Computed values

| compound | symmetry | case | experiment | method | remark | result |
|---|---|---|---|---|---|---|
| YbAlV2O8 | C2/m | (10-1) surface | - | DFT (r2SCAN) | - | ionization potential 8.00 eV |
| Cu2Cd5InS8 | No. 6 | - | - | DFT (r2SCAN) | - | formation energy -0.66 eV/atom |
| Li4Ca3Si2N6 | C2/m | - | - | r²SCAN+rVV10 | - | shear modulus 87 GPa; Young's modulus 204 GPa |
| NaLi5MgTe4 | Pmmn | - | - | optB86b-vdW | - | magnetic moment 0.00 μB/atom |
| Ti3CuAu2 | No. 51 | (001) face | - | learned potential, on a structure that it relaxed and DFT didn't | - | adsorption energy of OH by a learned potential, on a structure that it relaxed and DFT didn't -1.95 eV; adsorption energy of CO by a learned potential, on a structure that it relaxed and DFT didn't -1.60 eV; adsorption energy of OH less that of CO by a learned potential, on a structure that it relaxed and DFT didn't -0.36 eV |
| Cs6PtGa4S10 | No. 2 | - | - | DFT (r2SCAN) | - | magnetic moment 0.00 μB/atom |
| Tb4Zr2N5 | No. 12 | - | - | DFT (r2SCAN) | - | shear modulus 114 GPa; Young's modulus 279 GPa |
| Rb2Ga7Te | No. 64 | - | - | r²SCAN+rVV10 | - | formation energy -0.34 eV/atom |
| Ti5N2 | No. 15 | (31-1) face | - | DFT (r2SCAN) | - | surface energy 2.52 J/m2 |
| SmZnAsO | No. 129 | - | band gap 1.9 eV (optical) | hybrid DFT (HSE06) | 4f levels left out | calculated band gap 1.77 eV |
| Mn3Pd6Bi | C2/m | - | - | DFT (r2SCAN) | - | volume 15.9 Å³/atom |
| Rh15IrAs8 | No. 111 | (112) face, slab: large | - | the study of adsorption in BEEF-vdW (on RPBE's structures) | - | spread of the adsorption energy of H over BEEF-vdW's ensemble 0.12 eV; spread of the adsorption energy of S over BEEF-vdW's ensemble 0.16 eV; spread of the adsorption energy of H less that of S over BEEF-vdW's ensemble 0.11 eV |
| NpS2 | No. 164 | - | - | r²SCAN+rVV10 | - | density 6.12 g/cm³; energy above competing phases 123 meV/atom; cohesive energy 5.42 eV/atom |
| GaTi2(PO4)3 | No. 167 | - | - | hybrid DFT (HSE06) | - | formation energy -2.54 eV/atom |
| MoTc2Si | No. 225 | - | - | DFT (r2SCAN) | - | density 9.55 g/cm³; energy above competing phases 15 meV/atom; cohesive energy 6.01 eV/atom; states at Fermi level 0.45 per eV per atom |
| Sr3Zn2Sc2As2O5 | No. 139 | (105) face | - | DFT (r2SCAN) | - | surface energy 0.85 J/m2 |